DFT results

Experiment gives Ta2Ni (I4/mcm) a volume of 15.69 Å³/atom (diffraction). At the DFT (PBEsol) level, CuAl2-type Ta2Ni in I4/mcm shows a volume of 15.2 Å³/atom.
At the PET-OMAD-S (machine-learned potential) level, Ti3Nb3Al2C4 in P3m1 (biaxially strained by +1.5% in the (0001) plane) shows a volume of 13.0 Å³/atom.
According to rev-vdW-DF2, ScGe2SbS5 in P3m1 has a volume of 21.4 Å³/atom.
At the r2SCAN+rVV10 level, HfGeN2 in P4/mmm shows a volume of 11.7 Å³/atom.